DFT results

Task: estimate the r²SCAN result for TiGeSi (No. 15).
Answer: cell volume per atom 14.9 Å3/atom

Q: What does MACE-MPA-0 (machine-learned potential) give for SnPb₃CGe₃ (No. 38)?
A: The cell volume per atom is 27.6 Å3/atom.

Q: What does PET-OMAD-S (machine-learned potential) give for ordered Sn₀.₂Si₀.₈C (No. 8)?
A: The cell volume per atom is 11.3 Å3/atom.

Task: estimate the GGA-PBEsol result for AlBP₂ (No. 115).
Answer: cell volume per atom 15.7 Å3/atom

Q: What does PET-OMat-S+D3(BJ) (machine-learned potential) give for GeSSe (No. 156)?
A: The cell volume per atom is 21.2 Å3/atom.

Q: What does PBEsol+D3 give for ordered K₀.₇₅Na₀.₂₅H (No. 221)?
A: The cell volume per atom is 19.8 Å3/atom.

Q: What does GGA-PBEsol give for NiCu₃ (No. 166)?
A: The cell volume per atom is 11.0 Å3/atom.

Q: What does BKS (force field) give for silicon(IV) oxide (SiO₂) (No. 82) (remark: doubtful)?
A: The cell volume per atom is 15.4 Å3/atom.
Experimentally, SiO2 (P3121) has a volume of 12.56 Å³/atom (diffraction).

Task: estimate the GGA-PBE result for TiSiO4 (Cmmm).
Answer: cell volume per atom 9.4 Å3/atom

Task: estimate the GGA-PBEsol result for Ta3W2C5 (Immm).
Answer: cell volume per atom 10.7 Å3/atom

Task: estimate the PET-OMat-S (machine-learned potential) result for PtPdNi₂Si₃Ge (No. 6).
Answer: cell volume per atom 14.0 Å3/atom

Task: estimate the PET-MAD-S 1.6 (machine-learned potential) result for ordered In₀.₆Ga₀.₄P₀.₆Sb₀.₃As₀.₁ (No. 6).
Answer: cell volume per atom 26.4 Å3/atom

Task: estimate the GGA-PBE result for TiMoC (P3m1).
Answer: cell volume per atom 12.6 Å3/atom

Q: What does r²SCAN give for SrPbZrTiO₆ (No. 25)?
A: The cell volume per atom is 13.5 Å3/atom.

Task: estimate the rigid-ion Morse (force field) result for ordered Mg₀.₆Zn₀.₄O (No. 12).
Answer: cell volume per atom 9.3 Å3/atom

Task: estimate the GGA-PBE result for ordered Sn₀.₅Ge₀.₅Si₄Pb (No. 8).
Answer: cell volume per atom 25.3 Å3/atom

Task: estimate the GGA-PBEsol result for PdNiSi₂ (No. 31).
Answer: cell volume per atom 13.3 Å3/atom

Task: estimate the optB88-vdW result for SnSi4Ge4C (Cm).
Answer: cell volume per atom 20.5 Å3/atom

Q: What does GGA-PBEsol give for Sr2ZrTiO6 (I4/m)?
A: The cell volume per atom is 12.7 Å3/atom.

Q: What does PET-OMat-S (machine-learned potential) give for SrC₂N₂S₂ (No. 15)?
A: The cell volume per atom is 20.0 Å3/atom.
Experimentally, it has a volume of 19.12 Å³/atom (diffraction).

Q: What does GGA-PBEsol give for PdPt₃Se₄S₄ (No. 2)?
A: The cell volume per atom is 21.3 Å3/atom.

Q: What does SevenNet-l3i5 (machine-learned potential) give for La2LuScO6 (R3)?
A: The cell volume per atom is 16.3 Å3/atom.

Task: estimate the SevenNet-l3i5 (machine-learned potential) result for scandium(III) phosphate (ScPO₄) (No. 82).
Answer: cell volume per atom 22.1 Å3/atom
In the lab, ScPO4 (I41/amd) shows a volume of 10.50 Å³/atom (diffraction).

Q: What does PET-MAD-S 1.6 (machine-learned potential) give for ordered Si₀.₁₂₅Ge₀.₈₇₅ (No. 215)?
A: The cell volume per atom is 22.5 Å3/atom.